- monoclinic Ag3HfF7 (space group Cm): SevenNet-0 (machine-learned potential) (remark: without LO-TO splitting) top zone-centre optical mode 517 cm^-1
- cubic HfCu4Zn (space group F-43m): HISS+SOC computed electronic band gap 0.00 eV
- tetragonal SrScAg2 (space group P4/mmm): PET-OMAD-S (machine-learned potential) lowest optical-branch frequency at the BZ center (negative for an imaginary mode) 76.51 cm^-1
- CaC2-type SrC2, -4.5% equibiaxial strain in (001): SCAN0 computed E_g^dir 4.461 eV
- β-Ag2CdI4 (space group I-42m), -1.2% equibiaxial strain in (100): OFR2 average volume per atom 36.0 Å³/atom
- orthorhombic tridymite (SiO2) (space group C222_1), at p = 1.5 GPa: RS-DDH computed E_g^dir 10.23 eV; vs experiment: SiO2 (P42/mnm) at ambient pressure: optical gap 8.75 eV (single crystal, 290 K, optical absorption threshold)
- hcp Cd, -1.5% [11-20] uniaxial strain: r2SCAN meta-GGA (remark: doubtful: the k-mesh, or the interpolation on it, may be too coarse) λ_ep 0.797, average distance an electron travels between collisions at room temperature 10.10 nm; vs experiment: unstrained Cd (P63/mmc): electron–phonon coupling constant 0.4 (empirical, from tunnelling, Tc and specific heat)
- Cu2MnSnSSe3 (space group Cm): HSE06 hybrid DFT average volume per atom 23.3 Å³/atom
- orthorhombic K3F2Cl (space group Immm): HSE06 hybrid DFT computed electronic band gap 6.61 eV
- tetragonal LuTaO4 (space group I4_1/a): r2SCAN meta-GGA mass per unit volume 9.803 g/cm³, mean NN distance 1.948 Å, cell parameter a 5.134 Å, c-axis lattice parameter 10.79 Å, mean interatomic distance between tantalum and its 4 nearest neighbouring atoms 1.880 Å; vs experiment: LuTaO4 (phase not stated): density 9.75 g/cm³
- orthorhombic NbTiAl (space group Imma): r2SCAN meta-GGA density of states N(E) averaged over approximately E_F ± 0.2 eV 0.885 states/eV per atom, direction-averaged ω_p 3.922 eV, direction-averaged ρλ 11.11 10⁻¹⁶ Ω m²
- tetragonal TaVSn2 (space group I4mm), at p = 1 GPa: r2SCAN+rVV10+SOC density of states N(E) averaged over approximately E_F ± 0.2 eV 0.778 states/eV per atom, Fermi velocity averaged over the Fermi surface 3.120 10⁵ m/s
- Hf2TiC3 (space group I4/mmm): DFT (PBEsol) average volume per atom 11.5 Å³/atom
- rhombohedral In3Ga2Bi5 (space group R3m), in the In3Ga2Sb5 lattice: PET-OMAD-S (machine-learned potential) lowest optical-branch frequency at the BZ center (negative for an imaginary mode) 12.20 cm^-1
- tetragonal Al2SiS (space group I-42d): r2SCAN meta-GGA ΔE_f -0.45 eV per atom
- trigonal Sr2CoZnO2Se2 (space group P3m1), ε = -1.5% along [11-20], all other strain components zero: HSE06 hybrid DFT (remark: not the ground state) largest on-site spin moment 2.460 μB, E(ε) − E(0) 1.641 meV per atom, uniaxial stress (tension positive) -1.714 GPa